| compound | symmetry | case | experimental value | method | remark | result |
|---|---|---|---|---|---|---|
| hexagonal RbSc(SeO<sub>3</sub>)<sub>2</sub> | P6<sub>3</sub>mc | structure relaxed at the r²SCAN level | optical gap = 4.9 eV (298 K, UV-vis diffuse reflectance) | hybrid DFT (HSE06) | - | computed band gap 5.93 eV |
| half-Heusler NbFeSb | - | - | - | r²SCAN+D3 | - | magnetic moment 0.00 μB/atom |
| LiIn | Fd-3m | - | C44 = 26.66 GPa (single crystal, 293 K, ultrasonic) | SCAN | - | elastic stiffness c33 49.8 GPa; elastic stiffness c44 39.8 GPa; elastic stiffness c66 39.8 GPa |
| CsBi3Se5 | Pnma | on the r2SCAN+rVV10 structure | - | G0W0@r²SCAN, plus r²SCAN's shift by spin-orbit coupling | - | computed band gap 1.08 eV |
| alpha-InCl | P213 | - | formation enthalpy = -44.6 kcal/mol (single crystal, 298 K) | DFT (PBE) | - | formation enthalpy -0.86 eV atom⁻¹ |
| chalcopyrite ZnGeP<sub>2</sub> | - | - | highest zone-centre phonon = 399 cm⁻¹ (optical phonon spectroscopy) | rev-vdW-DF2 | without LO-TO splitting | top zone-centre optical mode 378 cm⁻¹ |
| BaZnP2O7 | P-1 | - | - | BLYP | - | clamped-ion dielectric permittivity ε(∞) 2.82 |
| monoclinic NaSb | P2<sub>1</sub>/c | - | band gap = 0.82 eV | r²SCANh | - | computed band gap 1.10 eV |
| monoclinic CoPS<sub>3</sub> | C2/m | - | - | PBE0 | - | formation enthalpy -0.54 eV atom⁻¹ |
| orthorhombic Sr<sub>2</sub>(VO)<sub>3</sub>(SeO<sub>3</sub>)<sub>5</sub> | Pnma | - | volume = 14.57 Å³/atom (293 K, diffraction) | PBE+D3 | - | cell volume per atom 14.5 Å3/atom |
| dimorphite (As<sub>4</sub>S<sub>3</sub>) | - | - | - | DFT (r2SCAN) | - | crystal cohesive energy 3.05 eV atom⁻¹ |
| MgAl<sub>2</sub>O<sub>4</sub> spinel | Fd-3m | - | highest zone-centre phonon = 768 cm⁻¹ (cubic spinel, single crystal, confocal Raman) | r²SCAN, harmonic | without LO-TO splitting | top zone-centre optical mode 770 cm⁻¹ |
| Heusler Pd<sub>2</sub>HfAl | - | - | - | r²SCANh | - | cell volume per atom 16.2 Å3/atom |
| InBr | Cmcm | on the r2SCAN+rVV10 structure | band gap = 2.13 eV (single crystal, 2 K, wavelength-modulated absorption) | HSE06, changed by as much as spin-orbit coupling changes the semilocal one | - | computed band gap 1.18 eV |
| rhombohedral SnP<sub>2</sub>S<sub>6</sub> | R3 | - | - | DFT (PBEsol) | - | formation enthalpy -0.30 eV atom⁻¹ |
| Heusler Co<sub>2</sub>TiGa | - | - | - | PBE+D3 | - | μ<sub>spin</sub>(Co) 0.60 μB |
| cubic EuRu<sub>4</sub>Sb<sub>12</sub> | Im-3 | - | Debye temperature = 262 K (filled skutterudite, single crystal, calorimetric, fitted together with an Einstein mode) | r²SCAN+D3 | - | longitudinal sound speed 4.60 km/s; transverse sound velocity 2.52 km/s; Debye temperature θ<sub>D</sub> 289 K |
| CdCl2-type NiI<sub>2</sub> | - | - | band gap = 1.58 eV (7 K, photocurrent spectroscopy) | HSE06, corrected for spin-orbit coupling | - | computed band gap 2.14 eV |
| orthorhombic CaMgSi | Pnma | - | - | revTPSS | - | longitudinal sound speed 6.92 km/s; transverse sound velocity 4.33 km/s; Debye temperature θ<sub>D</sub> 500 K |
| orthorhombic CrB | Cmcm | - | - | DFT (PBE) | - | magnetic moment 0.00 μB/atom |
| 1T-PdTe<sub>2</sub> | - | - | volume = 23.90 Å³/atom (113 K, diffraction) | hybrid DFT (HSE06) | - | cell volume per atom 24.9 Å3/atom |
| cubic SiP<sub>2</sub>O<sub>7</sub> | Pa-3 | - | a = 7.46 Å (cubic high-temperature form, X-ray powder diffraction) | PBE0 | - | a-axis lattice constant 7.670 Å |
| orthorhombic BaMnF<sub>4</sub> | Cmc2<sub>1</sub> | - | - | DFT (r2SCAN) | - | bulk modulus 58 GPa |
| fluorite CdF2 | Fm-3m | - | formation enthalpy = -700 kJ/mol (298 K, thermochemical tables) | optB88-vdW | - | formation enthalpy -2.35 eV atom⁻¹ |